DFT results

Crystal, Symmetry, Case, measured, Method, Remark, Atomic volume [Å3/atom]
nitratine (sodium nitrate), "R-3c, no. 167", +0.5% strain applied along the [11-20] axis, unstrained NaNO3 (R-3c): volume = 12.50 Å³/atom (diffraction), DFT-r2SCAN, -, 12
C2Si3, "R3m, no. 160", -, -, PET-OMat-S (machine-learned potential), -, 12
TaNb2VO10, "Pm, no. 6", "(001) biaxial strain, ε = -2.25%", -, PET-OMat-S+D3(BJ) (machine-learned potential), -, 14
KZn2Ga, F-43m, -, -, DFT-r2SCAN, -, 21
Hf4Zr2NbN7, C2/m, -, -, MACE-MPA-0 (machine-learned potential), -, 12
Ge3Sb4, "I-43d, no. 220", -, -, SevenNet-l3i5 (machine-learned potential), -, 29
Li2V6TlO12, "P-3, no. 147", -, -, PBE+U, -, 11
ordered Ge0.25Si0.75, "R3m, no. 160", "(0001) biaxial strain, ε = -2%", -, PET-OMat-S (machine-learned potential), -, 20
CuCoPtNi, "Pmmm, no. 47", "(100) biaxial strain, ε = +0.75%", -, EAM (force field), -, 12
WTaAl2, "P3m1, no. 156", -, -, EAM (force field), -, 18
Cd2Au, I4/mcm, -, -, AM05, -, 20
Ni3Sn2Sb2, "C2/m, no. 12", "(100) biaxial strain, ε = +1%", -, DFT-PBEsol, -, 18
YScInN3, P3m1, -, -, DFT-PBE, -, 13
Mg2TiSiO6, "R3, no. 146", "(10-10) biaxial strain, ε = -0.8%", -, PET-MAD-S 1.6 (machine-learned potential), -, 9
TiCo, P-6m2, -, -, DFT-PBE, -, 14
dyscrasite (Ag3Sb), "Pmm2, no. 25", -, volume = 18.93 Å³/atom (diffraction), MACE-MPA-0 (machine-learned potential), -, 20
Fe2Mn2Ni, "I4mm, no. 107", -, -, PET-OMat-S (machine-learned potential), not the ground state, 11
wurtzite mercury telluride, "P63mc, no. 186", "(11-20) biaxial strain, ε = -0.75%", unstrained HgTe (F-43m): volume = 33.50 Å³/atom (diffraction), DFT (LDA), -, 33
HfNb, "C2/m, no. 12", -, -, DFT-PBEsol, -, 20
strontium hafnate, "Cmcm, no. 63", -, -, DFT-PBEsol, -, 13
beta-AlCo, -, -, -, DFT-PBE, -, 12
Mn2FeO3, "P2/m, no. 10", -, -, MACE-MPA-0 (machine-learned potential), -, 11
Ba2TiSnO6, "P4/mmm, no. 123", +4.5% strain applied along the [110] axis, -, DFT-PBEsol, -, 14
SrYCo4C4, "F222, no. 22", -, -, MACE-MPA-0 (machine-learned potential), -, 12